Computed values

crystal; space group; case; functional; mean atomic volume [Å3/atom]; measured
BiSbSe4; P-6m2, No. 187; -; PBE+D3(BJ); 25.8; -
BaMn2P2; I4/mmm, No. 139; -; SevenNet-0 (machine-learned potential); 18.8; -
silicon; -; -; GFN1-xTB (tight binding); 22.0; volume 20.02 Å³/atom (300 K, diffraction)
rhombohedral BTO; R3m, No. 160; (0001) in-plane biaxial strain of -1.2%; vdW-DF-cx; 12.6; unstrained BaTiO3 (R3m): volume 12.83 Å³/atom (diffraction)